First-principles data

| Formula | Space group | System | experiment | Functional | Remark | Result |
|---|---|---|---|---|---|---|
| W2Mo | Cmcm | - | - | PBEsol | - | density of states within about 0.2 eV of the Fermi level 0.508 states/eV per atom |
| löllingite (FeAs2) | - | - | - | r²SCAN | - | longest distance from Fe to its first shell of neighbours 2.361 Å |
| Fr2 I6 K1 La1 | Fm-3m | - | - | HSE06 | - | computed band gap 4.4 eV |
| NaSbSe2 | R-3m | on the lattice of NaGdSe2 | unstrained NaSbSe2 (Fm-3m): band gap = 1.3 eV (298 K, approximate) | HSE06 | - | computed smallest direct gap 1.394 eV |
| Ga1 Ni4 Sc1 | Cmmm | - | - | SevenNet-0 (machine-learned potential) | - | shear modulus (Hill average) 61.41 GPa; Young's modulus (Hill average) 162.6 GPa; Poisson's ratio (Hill average) 0.324; longitudinal speed of sound in a polycrystal 5.721 km/s; transverse speed of sound in a polycrystal 2.919 km/s; elastic Debye temperature 409.8 K |
| Ag2 Ir1 Mg6 | P-3m1 | - | - | PET-OMAD-S (machine-learned potential) | - | bulk modulus 59 GPa |
| Al4 As4 S1 Zn1 | R3m | (0001) plane strained biaxially by +2.4% | - | HSE06 | - | computed smallest direct gap 2.239 eV |
| Ag2 S1 Se2 Sn1 | Cmc2_1 | - | - | TPSS | doubtful: it includes the strain energy of another functional's geometry | formation energy -0.2 eV per atom |
| ordered Rb0.5K1.5NaP | P3m1 | with the lattice vectors of RbK3Na2As2 | - | r²SCAN-L | - | computed smallest direct gap 0.446 eV |
| Ca3 In1 O1 | Pm-3m | P = 6 GPa | - | rMS-RPBEl | - | density of states within about 0.2 eV of the Fermi level 0.667 states/eV per atom |
| TaPd2 | Immm | -2.25% uniaxial strain along [001] | - | r²SCAN | - | longest distance from Ta to its first shell of neighbours 2.869 Å; mean transverse strain 0.702 % |
| Cd1 Cu2 S2 Sn1 Te2 | Fmm2 | P = 1 GPa | - | HSE12s | - | computed band gap 0.7 eV |
| Mg3 S1 Te2 | Cc | (001) plane strained biaxially by +1.5% | - | TASK | - | computed smallest direct gap 4.166 eV |
| ordered AlAs0.4Sb0.6 | R-3m | (11-20) plane strained biaxially by -1% | - | HSE06 | - | volume 21 Å³ per atom |
| delafossite CuGaO2 | R-3m | - | band gap = 2.55 eV (powder, optical absorption) | HISS | - | computed band gap 3.4 eV |
| zincblende AlP | - | (111) plane strained biaxially by -3% | - | WC | - | energy relative to the unstrained cell 22.50 meV/atom; mean in-plane stress, positive in tension -6.023 GPa |
| Ag1 Al1 Pb1 Te3 | Cm | - | - | PET-OMat-S+D3(BJ) (machine-learned potential) | without LO-TO splitting | highest zone-center phonon frequency 322 cm⁻¹ |
| Al1 O2 Pt1 | R-3m | - | - | BEEF-vdW | - | density of states within about 0.2 eV of the Fermi level 0.152 states/eV per atom; mean Fermi velocity 6.945 10⁵ m/s; shear modulus (Hill average) 107.4 GPa; Young's modulus (Hill average) 274.0 GPa; elastic constant C11 345.7 GPa; elastic constant C12 119.4 GPa |
| Cd4Al | Immm | - | - | PBEsol | - | formation energy 0.1 eV per atom |
| YRu2SiP | I4mm | - | - | PBEsol+DMFT | - | largest lasting moment of a d shell in the paramagnet 0.038 μB; largest instantaneous moment of a d shell 1.429 μB; mass enhancement of the quasiparticles 1.065 |
| ordered Mo0.8W0.2 | P-1 | - | - | r²SCAN-L | - | density of states within about 0.4 eV of the Fermi level 0.627 states/eV per atom |
| Al1 As1 O4 | I4_1/amd | - | - | r²SCAN | - | highest zone-centre vibration of the computed cell 954.3 cm⁻¹ |
| Hf2 Mg3 Pd3 Ti1 Zr3 | Cmm2 | - | - | HSE06 | - | computed band gap 0.0 eV |
| Ag2 B1 Ga1 O4 | I-4 | - | - | HSE06 | - | lattice constant a 4.895 Å; lattice constant c 7.547 Å; density 6.617 g/cm³; mean distance to the nearest neighbour 1.759 Å; shortest distance from Ag to its first shell of neighbours 2.357 Å; longest distance from Ag to its first shell of neighbours 2.445 Å |